First-principles data

Within AM05, Co2NiCu in #160 (+2.4% equibiaxial strain in (10-10), other strain components zero) is found to have a computed band gap of 0.00 eV.

In experiments on unstrained BN (hexagonal, P63/mmc), the band gap is 6.0 eV. h-BN in #194 (under biaxial strain of +2.4% in the (0001) plane) was studied in PBE0@PBE, where its computed band gap equals 5.32 eV.

Within PBE+D3(BJ), SnPtS4 in C2/m is found to have a computed band gap of 0.63 eV.

Measurements on unstrained SiSe2 (phase not stated) find a band gap of 2.4 eV. SiSe2 in #152 (under biaxial strain of -1% in the (0001) plane) was studied in PBE0, where its computed band gap equals 2.97 eV.

HfCrC in P3m1 was studied in revPBE, where its computed band gap equals 0.00 eV.

O3-NiO2 (starting from the C2/m structure) was studied in r2SCAN+rVV10, where its computed band gap equals 1.21 eV.

TlBiMo2O6 in #25 was studied in DFT-HSE06, where its computed band gap equals 0.00 eV.

Within DFT-PBEsol, NbMo2CrN4 in P2/m (+2.25% uniaxial strain along [100], other dimensions held) is found to have a computed band gap of 0.00 eV.

In the lab, InN (P63mc) shows a band gap of 0.7 eV (300 K, direct). wurtzite InN in #186 was studied in DFT-HSE06, where its computed band gap equals 0.69 eV.

Experiment gives In3AlP4 (alloy, P63mc) a band gap of 2.05 eV (nanostructure, 300 K, cathodoluminescence). In3AlP4 in #8 was studied in DFT-PBEsol, where its computed band gap equals 1.13 eV.

ZrSeTe in #187 (uniaxial [11-20] strain of +2%) was studied in DFT-PBE, where its computed band gap equals 0.00 eV.

TiBr2 in #164 was studied in DFT (LDA), where its computed band gap equals 0.00 eV.